Simulation summary

compound & symmetry & system & functional & remark & result & expt. \\
\hline
HfZrCuSi4 & Cmcm & (001) surface, 5.5 Å film & r2SCAN meta-GGA & - & mean NN distance 2.489 Å; geometric slab thickness excluding atomic radii 3.890 Å; shortest interatomic distance 2.293 Å & - \\
Rb₅CuSb₂ & R3̄m, No. 166 & - & SevenNet-0 (machine-learned potential) & - & heat of formation -0.3 eV atom⁻¹ & - \\
ZnAl2O4 & Cmcm & - & r2SCAN meta-GGA & - & atomic volume 9 Å^3/atom & ZnAl2O4 (Fd-3m): volume 9.46 Å³/atom (diffraction) \\
Mo2SSeTe2 & P1 & Sb substituting for Se, 1 in 6 & HSE06 hybrid DFT & doubtful: it includes the strain energy of another functional's geometry & energy of substitution 2.1 eV & - \\
BaCoGe & P4/nmm, No. 129 & - & HSE06 hybrid DFT & - & net spin moment 0.1 Bohr magnetons per atom & - \\
Fe₄GaAl₃ & Pmmm, No. 47 & manganese at the iron position (next to 6 Al and 2 Ga), 1 in 16 & vdW-DF2 & - & density of states within about 0.4 eV of the Fermi energy 1.098 states/eV per atom; spin polarization around the Fermi energy -45.12 %; M_tot per cell 10.26 μB; largest on-site spin moment 2.195 μB & - \\
Cd₂Hg₃S₂Te₃(112̄0) slab & R3m, No. 160 & 4.4 Å film & HSE06 hybrid DFT & - & theoretical lowest direct bandgap 2.279 eV & - \\
Cu₂Al & - & slab model of the (001) surface, about 11 Å thick, with Sn for the outermost Al & r2SCAN meta-GGA & - & density of states within about 0.2 eV of the Fermi energy 0.309 states/eV per atom & - \\
Mg2IrAl3 & R-3m & - & HSE06 hybrid DFT & - & density of states within about 0.4 eV of the Fermi energy 0.303 states/eV per atom & - \\
AgSnCrSe3 & Cmcm & - & r2SCAN meta-GGA & - & heat of formation -0.5 eV atom⁻¹ & - \\
LaCu₂Ga₃ & P6/mmm, No. 191 & neutral copper self-interstitial, 36-atom cell, from the pure elements & r2SCAN meta-GGA & - & defect formation enthalpy ΔH_f 2.2 eV & - \\
Fe4Pt5 & I4/mmm & (110) surface, 22.7 Å film & r2SCAN meta-GGA & - & density of states within about 0.2 eV of the Fermi energy 0.765 states/eV per atom; spin polarization around the Fermi energy -52.60 %; largest on-site spin moment 3.451 μB & - \\
GeSi₃C & R3m, No. 160 & gallium at the silicon position (site 3 of 6), 1 in 18 & r2SCAN meta-GGA & - & lattice constant a 3.573 Å; c-axis lattice parameter 45.26 Å; relative change in volume per atom 0.029 % & - \\
GaSF & Pnnm, No. 58 & antimony at the sulfur position, 1 in 8 & r2SCAN meta-GGA & - & M_tot per cell 1 μB; largest on-site spin moment 0.345 μB & - \\
Hf4Ni3Au & Pm & - & HSE06 hybrid DFT & - & density of states within about 0.4 eV of the Fermi energy 0.483 states/eV per atom & - \\
SrZn₄Ge₃ & P4/mmm, No. 123 & neutral zinc self-interstitial, 32-atom cell & mBEEF & - & density of states within about 0.4 eV of the Fermi energy 0.231 states/eV per atom & - \\
Zr3NbN3 & Cmcm & (010) surface, 9.0 Å film & DFT (PBEsol) & - & theoretical E_g 0.0 eV & - \\
ScFe₄Ga₄Al₄ & I4/mmm, No. 139 & neutral iron-on-aluminum antisite, 26-atom cell & DFT (PBEsol) & - & density of states within about 0.4 eV of the Fermi energy 0.606 states/eV per atom; spin polarization around the Fermi energy -21.06 %; M_tot per cell 13.27 μB; largest on-site spin moment 2.179 μB & - \\
V₁₂CuGe₃ & Pmmm, No. 47 & - & DFT-LDA & - & density of states within about 0.4 eV of the Fermi energy 1.311 states/eV per atom & - \\
Sc3CuZn3Si2 & P31m & - & HSE06 hybrid DFT & - & density of states within about 0.4 eV of the Fermi energy 0.223 states/eV per atom & - \\
LaPdCd(101̄0) slab & P6̄2m, No. 189 & 13.2 Å film & vdW-DF-cx & - & theoretical E_g 0.0 eV & - \\
CeHg₃ & P6₃/mmc, No. 194 & - & DFT (PBEsol) & - & heat of formation -0.4 eV atom⁻¹ & - \\
Ga₃Al₅P₄As₄ & R3m, No. 160 & neutral arsenic-on-gallium antisite (next to 1 As and 3 P), 48-atom cell & HSE06 hybrid DFT & - & theoretical max. energy gap near E_F 0.739 eV; theoretical electronic gap between occupied and empty levels 0.739 eV & - \\
IrRh₃(110) slab & Pmmm, No. 47 & 10.9 Å film & SOGGA & - & theoretical E_g 0.0 eV & - \\